Al7N3P2Sb2 (space group R3m) | GGA-PBEsol (remark: without LO-TO splitting) | highest zone-center phonon frequency: 740 cm⁻¹
BeCd4Se5 (space group I-4) | r²SCAN (remark: without LO-TO splitting) | highest zone-center phonon frequency: 435 cm⁻¹
Al5RuTaTi (space group P4/mmm) | SevenNet-l3i5 (machine-learned potential) (remark: without LO-TO splitting) | highest zone-center phonon frequency: 346 cm⁻¹
CdIn2Te4 (cadmium indium telluride) (space group I4/m) | r²SCAN (remark: without LO-TO splitting) | highest zone-center phonon frequency: 187 cm⁻¹ [experiment: CdIn2Te4 (I-42m): highest zone-centre phonon = 169 cm⁻¹ (infrared reflectivity)]
CuSiSr2 (space group R3m) | GGA-PBEsol (remark: without LO-TO splitting) | highest zone-center phonon frequency: 273 cm⁻¹
CaZn3O4 (space group R-3m) | GGA-PBEsol (remark: without LO-TO splitting) | highest zone-center phonon frequency: 540 cm⁻¹
Gd3GaC (space group Pm-3m) | HSE (remark: without LO-TO splitting) | highest zone-center phonon frequency: 272 cm⁻¹
Al6CuRh (space group P4/mmm) | MACE-MPA-0 (machine-learned potential) (remark: without LO-TO splitting) | highest zone-center phonon frequency: 332 cm⁻¹